{"formula": "Sc3Cu5", "sg": "C2/c", "case": "no spin", "xc": "DFT-r2SCAN", "enthalpy of formation [eV per atom]": -0.2}
{"formula": "LiCuMg3Ni3O8", "sg": "R-3m", "xc": "r2SCAN+U", "enthalpy of formation [eV per atom]": -1.9}
{"formula": "C14 Mn2Ta", "xc": "DFT-r2SCAN", "enthalpy of formation [eV per atom]": -0.1, "measured": "formation enthalpy -43.51 kJ/mol (C14 Laves, MgZn2-type, high-temperature direct synthesis calorimetry)"}
{"formula": "Y4ZrSi", "sg": "Pbcm", "xc": "DFT-r2SCAN", "enthalpy of formation [eV per atom]": -0.3}
{"formula": "LaLiO2", "sg": "P4/mmm, no. 123", "xc": "DFT-r2SCAN", "enthalpy of formation [eV per atom]": -2.9}
{"formula": "Ti5Mn2In3", "sg": "P4/mmm", "xc": "DFT-r2SCAN", "enthalpy of formation [eV per atom]": -0.2}
{"formula": "ZrCu3O5", "sg": "P2/c, no. 13", "xc": "DFT-r2SCAN", "enthalpy of formation [eV per atom]": -1.7}
{"formula": "RhSi3", "sg": "C2/c", "xc": "DFT-r2SCAN", "enthalpy of formation [eV per atom]": -0.2}
{"formula": "Na2BaSiO4", "sg": "Pnma", "xc": "DFT-r2SCAN", "enthalpy of formation [eV per atom]": -2.7}
{"formula": "RhNiFe4", "sg": "P4/mmm, no. 123", "xc": "DFT-r2SCAN", "enthalpy of formation [eV per atom]": -0.1}
{"formula": "TiAgAu2P5", "sg": "P21/m", "xc": "r2SCAN+rVV10", "enthalpy of formation [eV per atom]": -0.2}
{"formula": "YW4B", "sg": "I-4m2", "xc": "DFT-r2SCAN", "enthalpy of formation [eV per atom]": -0.1}
{"formula": "Sn2Bi2O5", "sg": "P-1, no. 2", "xc": "r2SCAN+rVV10", "enthalpy of formation [eV per atom]": -1.5}
{"formula": "ordered Sn0.375Ge0.625", "sg": "P-1, no. 2", "xc": "DFT-r2SCAN", "enthalpy of formation [eV per atom]": 0.0}
{"formula": "Mn2Ni2GeSb", "sg": "I-42d", "xc": "DFT-r2SCAN", "enthalpy of formation [eV per atom]": -0.3}
{"formula": "Fe4V2Si5", "sg": "Ibam, no. 72", "xc": "DFT-r2SCAN", "enthalpy of formation [eV per atom]": -0.4}
{"formula": "holmium vanadate", "sg": "P4/nbm, no. 125", "xc": "DFT-r2SCAN", "enthalpy of formation [eV per atom]": -3.2}
{"formula": "Mn3NbHfGe", "sg": "P6_3mc, no. 186", "xc": "DFT-r2SCAN", "enthalpy of formation [eV per atom]": -0.3}
{"formula": "Cs6BaCl8", "sg": "Fm-3m", "xc": "DFT-r2SCAN", "enthalpy of formation [eV per atom]": -2.4}
{"formula": "Ba3Ta4ReO15", "sg": "P4/mbm", "xc": "DFT-HSE06", "enthalpy of formation [eV per atom]": -2.9}
{"formula": "SnMgSe", "sg": "P4/nmm, no. 129", "xc": "r2SCAN+rVV10", "enthalpy of formation [eV per atom]": -0.9}
{"formula": "ZrSr2Se4", "sg": "P-62m, no. 189", "xc": "DFT-r2SCAN", "enthalpy of formation [eV per atom]": -2.0}
{"formula": "Ru4SrSi2", "sg": "Cmmm, no. 65", "xc": "DFT-r2SCAN", "enthalpy of formation [eV per atom]": -0.4}
{"formula": "TiZrZn2Te6", "sg": "C2/m, no. 12", "xc": "r2SCAN+rVV10", "enthalpy of formation [eV per atom]": -0.7}